DFT results

| Crystal | Symmetry | Case | observed | Functional | Remark | Result |
|---|---|---|---|---|---|---|
| RbOCN | Ama2 | - | - | r2SCAN+rVV10 | - | density 3.02 g/cm³; energy above competing phases -7 meV/atom; cohesive energy 5.16 eV/atom |
| 2H-PbI2 | P-3m1 | - | band gap = 2.32 eV (298 K, direct) | an optimally tuned hybrid with spin-orbit coupling | - | calculated band gap 2.56 eV |
| Rb4SnSeCl4 | C2/m | - | - | HSE | - | calculated least direct gap 2.53 eV |
| ScFe2Si2 | I4/mmm | double counting: fixed, kelvin: 600 | - | PBEsol+DMFT at 600 K with a fixed double counting, paramagnetic | - | paramagnet's gap by DMFT 0.0 eV; mass enhancement by DMFT 2.6; electronic heat capacity coefficient γ by DMFT, per formula unit 60.6 mJ/(mol K²); paramagnet's largest lasting local moment along one axis by DMFT 1.3 μB; largest instantaneous local moment along one axis by DMFT 2.07 μB |
| KLaTi₂O₆ | P4/mmm | - | - | GGA-PBE | - | volume 12.2 Å³/atom |
| DyPt₂Ga | Pnma | - | - | GGA-PBE | - | formation energy -1.05 eV/atom |
| CdIn₂O₄ (cadmium indate) | P4₁22 | - | - | r²SCAN | - | calculated band gap 0.91 eV |
| RbPaSe₃ | P6₃/mmc | - | - | r2SCAN+rVV10 | - | density 5.36 g/cm³; energy above competing phases 59 meV/atom; cohesive energy 4.65 eV/atom |
| CsAuF4 | Pm-3m | - | - | r²SCAN | - | formation energy -1.92 eV/atom |
| Zn₄MnN₄F | I4̄ | - | - | r2SCAN+rVV10 | - | formation energy -0.57 eV/atom |
| FeSi-type chromium monosilicide | - | - | volume = 12.33 Å³/atom (diffraction) | r²SCAN | - | volume 12.3 Å³/atom |
| monoclinic lithium metaborate | - | - | - | GGA-PBE | - | net magnetic moment 0.00 μB/atom |
| CoBC₄N₄ | C2/c | - | - | r²SCAN | without LO-TO splitting | highest zone-center phonon frequency 2259 cm-1 |
| Na₂HfSe₃ | C2/m | - | - | HSE | - | calculated band gap 2.37 eV |
| NaMnF₃ (sodium manganese trifluoride) | P1 | - | - | r²SCAN | - | largest atomic moment 4.20 μB; magnetisation 0.59 T; lead of parallel spins over the best other order -11 meV per magnetic atom |
| S₂Cl₂ (disulfur dichloride) | Fdd2 | - | - | r2SCAN+D4 | - | net magnetic moment 0.00 μB/atom |
| hexagonal yttrium oxysulfide | P3̄m1 | - | band gap = 4.7 eV | GGA-PBE | - | calculated band gap 3.00 eV |
| ThFe₂Ni₃ | P6/mmm | - | - | r²SCAN | - | largest atomic moment 2.85 μB; magnetisation 0.88 T; size of the spin polarisation at Fermi level 48 %; lead of parallel spins over the best other order 47 meV per magnetic atom |
| CsU2Bi2 | Cmcm | - | - | GGA-PBE | - | density 8.81 g/cm³; energy above competing phases 197 meV/atom; cohesive energy 3.64 eV/atom |
| Sc₃GaO₆ | Pna2₁ | - | - | HSE | - | formation energy -3.27 eV/atom |
| NaCoF₃ | R3̄c | - | - | r2SCAN+U | - | net magnetic moment 0.00 μB/atom |
| MnCuAs (copper manganese arsenide) | P6̄2m | - | - | r²SCAN | - | density 7.07 g/cm³; energy above competing phases 69 meV/atom; cohesive energy 3.56 eV/atom; states at Fermi level 0.09 per eV per atom |
| TiNiAl₂ | Cmcm | - | - | r²SCAN | - | formation energy -0.55 eV/atom |
| HfNi₃Au₂ | Pmn2₁ | - | - | r²SCAN | - | calculated band gap 0.00 eV |